Computed values

Ti3Nb3Si4 (Amm2)
functional: PET-OMAD-S (machine-learned potential)
atomic volume: 15.2 Å³ per atom

ILi$_{3}$O (Pm-3m)
functional: OFR2
atomic volume: 13.6 Å³ per atom

CuNi (Pmma)
functional: SevenNet-l3i5 (machine-learned potential)
atomic volume: 11.3 Å³ per atom

CuIr$_{2}$Sc$_{3}$ (P4/mmm)
functional: PET-OMAD-S (machine-learned potential)
atomic volume: 16.4 Å³ per atom

SrCaAu2Zn (Imm2), -1% uniaxial strain along [001]
functional: PET-MAD-S 1.6 (machine-learned potential)
atomic volume: 24.4 Å³ per atom

stannite Cu$_{2}$GeSe$_{4}$Zn (I-42m)
functional: r²SCAN+rVV10
atomic volume: 21.5 Å³ per atom
experimental value: volume 21.73 Å³/atom (diffraction)

LaS$_{4}$Tl$_{2}$Y (P2/m), biaxially strained by +2.4% in the (001) plane
functional: LDA
atomic volume: 26.5 Å³ per atom

CSi$_{6}$Sn (Pm), biaxially strained by -2.25% in the (100) plane
functional: PET-OMat-S (machine-learned potential)
atomic volume: 18.1 Å³ per atom